{"formula": "Ni", "sg": "Fm-3m", "xc": "DFT (r2SCAN)", "V/N [Å^3/atom]": 11, "measured": "volume = 10.94 Å³/atom (diffraction)"}
{"formula": "α-LiFeO2-type lithium indium oxide", "case": "(001)-plane biaxial strain: -1.2%", "xc": "DFT (PBEsol)", "remark": "without LO-TO splitting", "ω_max(Γ) [cm^-1]": 578}